{"formula": "beta-triniobium octabromide", "case": "biaxial ε∥ = +2%, (0001) plane", "xc": "PBE+D3(BJ)", "out-of-plane strain normal to (0001) [%]": -0.867}
{"formula": "GaSbO4", "sg": "P3121", "xc": "MACE-MPA-0 (machine-learned potential)", "G_Hill [GPa]": 12.30, "isotropic Young's modulus in the Voigt–Reuss–Hill (VRH) scheme [GPa]": 31.65, "elastic tensor component C11 [GPa]": 33.35, "elastic tensor component C12 [GPa]": 16.54, "elastic tensor component C13 [GPa]": 17.11, "elastic tensor component C33 [GPa]": 63.16}
{"formula": "WFe2B3", "sg": "Amm2", "xc": "PBE", "density of electronic states g(E) within roughly 0.4 eV on either side of the Fermi level [states/eV per atom]": 0.633, "degree of spin polarisation around EF [%]": -30.10, "maximum spin magnetic moment on a single atom [μ_B]": 1.560}
{"formula": "1T-stannic selenide", "sg": "P-3m1", "case": "+2.25% shear, axes [11-20] and [1-100]", "xc": "r²SCAN+rVV10", "calculated band gap Eg [eV]": 0.50, "experimental value": "unstrained SnSe2 (CdI2 type (C6), P-3m1): band gap = 1.0 eV (indirect)"}
{"formula": "Sr2LaRuO6", "sg": "R-3", "xc": "PBEsol", "maximum spin magnetic moment on a single atom [μ_B]": 1.980}
{"formula": "3C-carborundum", "case": "biaxial ε∥ = +0.5%, (111) plane", "xc": "PBEsol", "average volume per atom [Å^3/atom]": 10.4, "experimental value": "unstrained SiC (F-43m): volume = 10.35 Å³/atom (diffraction)"}
{"formula": "HfNb5N6", "sg": "P-6m2", "xc": "PBE", "enthalpy of formation [eV per atom]": -1.41}
{"formula": "Cd2Zn", "sg": "P6_3/mmc", "case": "pressure: 6 GPa", "xc": "r2SCAN", "average volume per atom [Å^3/atom]": 18.2}
{"formula": "MnAs3O9", "sg": "P-1", "xc": "PBE+U", "average volume per atom [Å^3/atom]": 16.7}
{"formula": "wolframite-type ScNbO4", "sg": "P2/c", "case": "+2% biaxial strain in the (001) plane, other dimensions held", "xc": "r2SCAN", "strain energy per atom [meV/atom]": 10.77, "⟨σ∥⟩ (tension positive) [GPa]": 7.593}
{"formula": "Hf3GeSi2N8", "sg": "Pm", "xc": "PBEsol", "effective mass of electrons [m_e]": 0.40}
{"formula": "aluminium diboride", "sg": "P6/mmm", "xc": "PBE", "density of electronic states g(E) within roughly 0.2 eV on either side of the Fermi level [states/eV per atom]": 0.123}
{"formula": "Co2Cu7P3", "sg": "P-3c1", "xc": "PBE", "magnetization M [μB/atom]": 0.00}
{"formula": "3R-WS2", "sg": "R3m", "case": "-2% biaxial strain in the (10-10) plane", "xc": "SevenNet-l3i5+D3(BJ) (machine-learned potential)", "average volume per atom [Å^3/atom]": 16.8, "experimental value": "unstrained WS2 (R3m): volume = 17.74 Å³/atom (diffraction)"}
{"formula": "ordered SnS0.25Se0.5Te0.25", "sg": "Cm", "xc": "PBE", "average volume per atom [Å^3/atom]": 29.2}
{"formula": "TiSSe", "sg": "P3m1", "case": "fixed HfSSe cell", "xc": "rev-vdW-DF2", "G_Hill [GPa]": 16.32, "isotropic Young's modulus in the Voigt–Reuss–Hill (VRH) scheme [GPa]": 36.33, "elastic tensor component C11 [GPa]": 78.02, "elastic tensor component C12 [GPa]": 10.19, "elastic tensor component C13 [GPa]": 0.27}
{"formula": "ordered Ga0.875Al0.125As", "sg": "Cm", "case": "biaxial ε∥ = +2%, (100) plane", "xc": "r2SCAN", "effective mass of electrons [m_e]": 0.03}
{"formula": "Al5BN6", "sg": "R3", "case": "+2.4% uniaxial strain along [0001], other dimensions held", "xc": "PBEsol", "calculated band gap Eg [eV]": 4.20}
{"formula": "TaNbO5", "sg": "Pmmm", "xc": "PBE", "remark": "doubtful: it includes the strain energy of another functional's geometry", "enthalpy of formation [eV per atom]": -2.73}
{"formula": "CdO", "case": "sheet, -1.2% biaxial strain in its plane", "xc": "HSE06", "calculated band gap Eg [eV]": 1.00}
{"formula": "rock-salt calcium monosulfide", "sg": "Fm-3m", "case": "biaxial ε∥ = -1.5%, (001) plane", "xc": "PBE", "remark": "without LO-TO splitting", "highest phonon wavenumber at q = 0 (without LO–TO splitting) [cm^-1]": 240, "experimental value": "unstrained CaS (Fm-3m): highest zone-centre phonon = 232 cm⁻¹ (infrared spectroscopy)"}
{"formula": "ScYN2", "sg": "P4/mmm", "xc": "WC", "G_Hill [GPa]": 138.8, "isotropic Young's modulus in the Voigt–Reuss–Hill (VRH) scheme [GPa]": 331.0, "elastic tensor component C11 [GPa]": 359.4, "elastic tensor component C12 [GPa]": 77.14, "elastic tensor component C13 [GPa]": 88.85, "elastic tensor component C33 [GPa]": 386.7}
{"formula": "indium sesquitelluride", "case": "two-dimensional (2D) nanosheet, biaxial strain ε∥ = +2.25%", "xc": "r²SCAN+D3(BJ)", "calculated band gap Eg [eV]": 0.00}
{"formula": "CuCd5O6", "sg": "P31m", "xc": "MACE-MPA-0 (machine-learned potential)", "elastic tensor component C44 [GPa]": 15.93}
{"formula": "PbMgSSe", "sg": "R3m", "xc": "PBEsol", "enthalpy of formation [eV per atom]": -0.91}
{"formula": "SnGe4Se2Te3", "sg": "Cm", "xc": "LAK", "remark": "doubtful: the gap is so narrow that the bands may be crossed or inverted", "calculated minimum direct band gap [eV]": 0.216}
{"formula": "ordered In0.5GaAl0.5O3", "sg": "Cm", "case": "+0.75% shear, axes [001] and [010]", "xc": "PBE", "nearest-neighbor distance averaged over all atoms [Å]": 1.875, "minimum first-shell coordination distance d_min of Ga [Å]": 1.830, "longest Ga–neighbour distance in the first coordination sphere [Å]": 2.186}
{"formula": "rutile SnO2", "sg": "P42/mnm", "xc": "PW91", "remark": "without LO-TO splitting", "highest phonon wavenumber at q = 0 (without LO–TO splitting) [cm^-1]": 702, "experimental value": "highest zone-centre phonon = 773 cm⁻¹ (rutile (cassiterite), Raman)"}
{"formula": "Li3BiS3", "sg": "R3c", "case": "at 5 GPa", "xc": "HSE03", "calculated minimum direct band gap [eV]": 3.100}
{"formula": "NbWSe3Te", "sg": "P3m1", "case": "-1% biaxial strain in the (0001) plane", "xc": "rev-vdW-DF2", "density of electronic states g(E) within roughly 0.2 eV on either side of the Fermi level [states/eV per atom]": 0.513, "strain energy per atom [meV/atom]": 2.740, "⟨σ∥⟩ (tension positive) [GPa]": -1.880}
{"formula": "TiMoCo6", "sg": "P-6m2", "case": "(0001) biaxial strain, ε∥ = +2.4%, ε⊥ = 0", "xc": "r2SCAN", "density of electronic states g(E) within roughly 0.2 eV on either side of the Fermi level [states/eV per atom]": 0.862, "⟨σ∥⟩ (tension positive) [GPa]": 13.31}
{"formula": "WCrN", "sg": "P4/nmm", "xc": "PBEsol", "density of electronic states g(E) within roughly 0.2 eV on either side of the Fermi level [states/eV per atom]": 0.531}